## δ-WN(11-20) surface, 11.5 Å film
r2SCAN meta-GGA results
density of states within about 0.2 eV of the Fermi level: 0.451 states/eV per atom

## orthorhombic TiSe(100) surface (space group No. 62), 16.0 Å film
RPBE results
remark: doubtful: the cells may differ in a second way, such as a distortion that only some of them made, so their differences needn't come from the stated change
density of states within about 0.2 eV of the Fermi level: 0.818 states/eV per atom

## orthorhombic PtNiGe2(100) surface (space group No. 31), 3.6 Å film
DFT (PBEsol) results
density of states within about 0.2 eV of the Fermi level: 0.449 states/eV per atom

## tetragonal NiFe (space group No. 99)
RPBE results
density of states within about 0.2 eV of the Fermi level: 0.748 states/eV per atom
spin polarisation near the Fermi level: -55.87 %
largest spin moment on one atom: 2.728 μB
lab value: NiFe (alloy, Fm-3m): ordered moment = 2.6 μB (for Fe, neutron diffuse scattering)

## tetragonal NaYBi (space group No. 139)
DFT (PBEsol) results
density of states within about 0.2 eV of the Fermi level: 0.641 states/eV per atom

## tetragonal Zr2Si (space group No. 140)
RPBE results
density of states within about 0.2 eV of the Fermi level: 0.527 states/eV per atom

## NiPt, (110)-oriented slab, about 8 Å thick ({100} on the underlying cubic axes), with Au for the outermost Pt
DFT-LDA results
density of states within about 0.2 eV of the Fermi level: 1.579 states/eV per atom
spin polarisation near the Fermi level: -47.20 %
largest spin moment on one atom: 0.623 μB

## hexagonal Ti (space group No. 191)
DFT (PBE) results
density of states within about 0.2 eV of the Fermi level: 0.969 states/eV per atom
mean Fermi velocity: 2.118 10⁵ m/s

## monoclinic Si5C3 (space group No. 8)
r2SCAN meta-GGA results
density of states within about 0.2 eV of the Fermi level: 0.113 states/eV per atom

## orthorhombic FeB (space group No. 62)
DFT-LDA results
density of states within about 0.2 eV of the Fermi level: 0.802 states/eV per atom
spin polarisation near the Fermi level: -73.05 %
largest spin moment on one atom: 1.234 μB
lab value: ordered moment = 1.1 μB (for Fe, 4 K, magnetisation)

## orthorhombic TaMoCo2(110) surface (space group No. 47), 4.3 Å film
DFT (PBE) results
density of states within about 0.2 eV of the Fermi level: 1.349 states/eV per atom

## Ir4Pt (space group I4/m)
DFT-LDA results
density of states within about 0.2 eV of the Fermi level: 1.034 states/eV per atom

## orthorhombic RuNiSnSi(100) surface (space group No. 31), 5.5 Å film
r2SCAN meta-GGA results
density of states within about 0.2 eV of the Fermi level: 0.542 states/eV per atom

## tetragonal TiNbO4(100) surface (space group No. 113), 7.2 Å film
r2SCAN meta-GGA results
remark: doubtful
density of states within about 0.2 eV of the Fermi level: 0.237 states/eV per atom

## MnP-type NiSi(100) surface (space group No. 62), 10.4 Å film
DFT (PBE) results
density of states within about 0.2 eV of the Fermi level: 0.398 states/eV per atom

## hexagonal PtAu(11-20) surface (space group No. 187), 6.9 Å film
DFT-LDA results
density of states within about 0.2 eV of the Fermi level: 0.731 states/eV per atom

## monoclinic TiSnS2Se2 (space group No. 10)
PBE+D3(BJ) results
density of states within about 0.2 eV of the Fermi level: 0.253 states/eV per atom

## monoclinic Hf3VSe8 (space group No. 12), 2D slab, 2 layers
optB88-vdW results
remark: doubtful
density of states within about 0.2 eV of the Fermi level: 0.502 states/eV per atom

## trigonal VPt3Se8 (space group No. 164), 2D slab, 2 layers
PBE+D3(BJ) results
density of states within about 0.2 eV of the Fermi level: 0.344 states/eV per atom
spin polarisation near the Fermi level: 70.76 %
largest spin moment on one atom: 1.489 μB

## monoclinic ZrVS2Se2 (space group No. 6), 2D slab, 1 layer
PBE+D3(BJ) results
density of states within about 0.2 eV of the Fermi level: 0.490 states/eV per atom
spin polarisation near the Fermi level: 79.77 %
largest spin moment on one atom: 1.126 μB

## trigonal B2CTe (space group No. 156), 2D slab, 3 layers
r2SCAN meta-GGA results
remark: doubtful: differences from other cells or methods may come from unequal k-meshes, smearings or other settings
density of states within about 0.2 eV of the Fermi level: 0.234 states/eV per atom

## L21 AuAgZn2(110) surface, 8.8 Å film
DFT (PBEsol) results
density of states within about 0.2 eV of the Fermi level: 0.297 states/eV per atom

## ThS (space group Fm-3m), (110) surface, 4.0 Å film
r2SCAN meta-GGA results
remark: doubtful
density of states within about 0.2 eV of the Fermi level: 1.001 states/eV per atom

## MoPt2-type VNi2(001) surface, 18.8 Å film
DFT (PBEsol) results
density of states within about 0.2 eV of the Fermi level: 1.049 states/eV per atom